Calculated properties

Compound, Symmetry, Method, Volume [Å³/atom], measured
InBiBa2Se5, "Cmc2_1, orthorhombic", HSE06+D3, 29.0, "volume = 30.29 Å³/atom (293 K, diffraction)"
sinoite (disilicon dinitride oxide), -, PBE0, 11.9, volume = 11.82 Å³/atom (diffraction)